We ran r²SCAN on Na3NbO4 [P2/c] and found that its bulk modulus K is 78 GPa.
When orthorhombic Ag1 Se1 Y1 [Pnma] is calculated with r²SCAN+rVV10, the bulk modulus K is 65 GPa.
We ran r²SCAN+U on tetragonal Ba8 Li1 Mg2 Mn1 Mo4 O24 [I4/mmm] and found that its bulk modulus K is 123 GPa.
We ran r²SCAN+rVV10 on trigonal ordered Mg$_{0.5}$Cd$_{0.5}$Se$_{0.5}$S$_{0.5}$ [P3m1] and found that its bulk modulus K is 56 GPa.
We ran r²SCAN on orthorhombic As1 Ir1 S1 [Pmn2$_1$] and found that its bulk modulus K is 173 GPa.
We ran r²SCAN+rVV10 on tetragonal Al1 Cd2 Rb1 Te4 [I$\bar{4}$2m] and found that its bulk modulus K is 28 GPa.
We ran r²SCAN on rhombohedral LaYO$_3$ (lanthanum yttrium oxide) [R$\bar{3}$] and found that its bulk modulus K is 125 GPa.
When tetragonal O5 Pd1 Sr4 [I4/m] is calculated with r²SCAN, the bulk modulus K is 102 GPa.
We ran r²SCAN on orthorhombic Sb1 Se1 Si4 Ti1 Zr2 [Amm2] and found that its bulk modulus K is 112 GPa.
We ran r²SCAN on monoclinic Al1 Li1 N4 Si2 [Pc] and found that its bulk modulus K is 191 GPa.
When orthorhombic Rh5 Sc1 [Cmmm] is calculated with r²SCAN, the bulk modulus K is 224 GPa.
We ran r²SCAN+U on orthorhombic Ba2 Co1 O6 Sb1 [Amm2] and found that its bulk modulus K is 119 GPa.
We ran r²SCAN+rVV10 on monoclinic Bi1 K1 Se2 [C2/c] and found that its bulk modulus K is 19 GPa.
We ran r²SCAN+rVV10 on orthorhombic Rh2 Sn1 Te1 [Pmn2$_1$] and found that its bulk modulus K is 144 GPa.
When CaYHf3N5 [R3m] is calculated with r²SCAN, the bulk modulus K is 210 GPa.
When CuZn14Ga4Al5V8N32 [P1] is calculated with r²SCAN, the bulk modulus K is 181 GPa.
We ran r²SCAN on rhombohedral Al1 Cd2 Pt5 Si7 [R3m] and found that its bulk modulus K is 141 GPa.
We ran r²SCAN on tetragonal Cs1 Ge2 Ir5 Sc1 [P4/mmm] and found that its bulk modulus K is 76 GPa.
We ran r²SCAN on orthorhombic B2 Lu1 Mn1 [Pnma] and found that its bulk modulus K is 135 GPa.
When Mg3Mn(BF4)8 [P2/m] is calculated with r²SCAN+rVV10, the bulk modulus K is 19 GPa.
We ran r²SCAN+rVV10 on orthorhombic As1 Cu1 O2 [Pbcm] and found that its bulk modulus K is 30 GPa.
When TaNbO5 [P21/m] is calculated with r²SCAN, the bulk modulus K is 186 GPa.
When monoclinic As1 Bi1 S3 [P2$_1$/c] is calculated with r²SCAN+D4, the bulk modulus K is 22 GPa.
When orthorhombic Ba3 O8 [Pmmm] is calculated with r²SCAN, the bulk modulus K is 39 GPa.
We ran r²SCAN on rhombohedral Mg22 Sc1 Y6 [R3m] and found that its bulk modulus K is 43 GPa.
When rhombohedral Al8 C7 Sr2 [R$\bar{3}$m] is calculated with r²SCAN, the bulk modulus K is 140 GPa.
When tetragonal CuReO$_4$ (copper(I) perrhenate) [I4$_1$/a] is calculated with r²SCAN+U+rVV10, the bulk modulus K is 41 GPa. Experiment gives CuReO4 (I41cd) a bulk modulus of 26 GPa (295 K, synchrotron X-ray diffraction in a diamond anvil cell with helium).
We ran r²SCAN on trigonal Pb3 Rh8 Sc6 [P3m1] and found that its bulk modulus K is 143 GPa.
We ran r²SCAN on trigonal Au5 C4 Ta6 [P$\bar{3}$m1] and found that its bulk modulus K is 213 GPa.
When GdBO3 [R-3c] is calculated with r²SCAN, the bulk modulus K is 142 GPa. As measured, GdBO3 (monoclinic pseudo-vaterite, C2/c) has a bulk modulus of 170 GPa (nanostructure, 300 K, synchrotron powder XRD in diamond anvil cell).
We ran r²SCAN on monoclinic Ge1 S8 Sc2 Zr2 [C2/m] and found that its bulk modulus K is 44 GPa.
We ran r²SCAN on monoclinic Co1 Mn3 Sc2 [C2/m] and found that its bulk modulus K is 84 GPa.